Simulation summary

YbCs2Cl4 (I4/mmm), biaxially strained by -0.75% in the (001) plane | HSE06 (remark: without LO-TO splitting) | highest-frequency Γ mode without LO–TO splitting 240 1/cm
AlMg2NaTe4 (I-42m) | PET-MAD-S 1.6 (machine-learned potential) | V/N 34.0 Å³/atom
GaInPSb (R3m), ε_[0001] = +3.6%, uniaxial | WC | V/N 28.0 Å³/atom
Al2PAs (P-4m2), ε_[001] = +2.4%, uniaxial | LDA | V/N 21.4 Å³/atom
Cd6S2TeSe3 (Cm) | Stillinger-Weber (force field) | V/N 27.7 Å³/atom
InCuPt2 (Pmmm) | LAK | N(E) within ~0.2 eV of E_F 0.250 states/eV per atom | mean Fermi speed 9.421 10⁵ m/s | energy relative to the I4/mmm phase 44.11 meV/atom
Cs4BaSr3Bi4 (I-42m), +1.6% biaxial strain in the (001) plane, other dimensions held | GLLB-SC | calculated VBM–CBM gap 2.09 eV
Zn2Mg2S3Se (P3m1), ε_[11-20] = +2%, uniaxial | HSE12s | calculated minimum direct band gap 2.995 eV | energy difference ΔE with respect to the unstrained lattice 1.879 meV/atom | uniaxial stress σ (positive in tension) 1.353 GPa
GaAl3Ba2Se8 (Pm) | HSE06 | calculated VBM–CBM gap 3.63 eV
IrNbSi (F-43m) | PBEsol | V/N 17.0 Å³/atom [observed: IrNbSi (Pnma): volume 14.76 Å³/atom (diffraction)]
NaAlO2 (P63/mmc), on the lattice of AgAlO2 | PBEsol | m_e* 0.36 m₀
TlK2RbCl4 (P2/m) | WC (remark: doubtful) | orientationally averaged effective hole mass (harmonic average) 1.720 m₀
PdTe2 (Pnnm) | PBEsol | N(E) within ~0.2 eV of E_F 0.530 states/eV per atom
NiRuW2 (Pmm2) | SOGGA11 | V/N 14.3 Å³/atom
K2AgSbO4 (I-4), +2% biaxial strain in the (001) plane, other dimensions held | PBEsol (remark: doubtful) | mean clamped-ion dielectric constant 3.831 | long-wavelength index of refraction (isotropic average) 1.957
Pb2AsI (R3m) | MACE-MPA-0 (machine-learned potential) | V/N 34.7 Å³/atom
BiHgRbBr6 (P312) | MS-PBEl | ΔE_f -0.90 eV per atom
SnCoMn2 (F-43m), ε_[111] = -2.4%, uniaxial | PBEsol (remark: doubtful; without LO-TO splitting) | highest-frequency Γ mode without LO–TO splitting 265 1/cm
γ-InSe (R3m), biaxially strained by -2% in the (0001) plane | r2SCAN+D3(BJ) | V/N 28.8 Å³/atom
SnSi3 (Cmcm), -2.25% biaxial strain in the (100) plane, other dimensions held | GFN1-xTB (tight binding) | energy difference ΔE with respect to the unstrained lattice 12.31 meV/atom | direction-averaged in-plane stress σ_ip (positive for tension) -3.774 GPa
Mn3Co2O8 (P6_3mc) | HSE06 (remark: not the ground state; doubtful: the cells may be in different spin or electronic states, so their differences needn't come from the stated change) | total magnetic moment per atom 0.85 μB/atom
PdRb2F6 (P-3m1) | SevenNet-l3i5 (machine-learned potential) | compression modulus 20 GPa
GaY4Si3 (Cm) | PBEsol (remark: doubtful: it relaxed to a cell whose proportions differ from the given one's by over 8%) | aggregate compressional wave velocity V_P 6.015 km/s | aggregate shear-wave velocity V_S 3.650 km/s | θ_D from the mean sound velocity 431.4 K
InGaP2 (Cmmm), at 1.5 GPa | B1WC | calculated minimum direct band gap 1.899 eV [observed: InGaP2 (alloy, F-43m) at ambient pressure: band gap 1.9 eV (295 K)]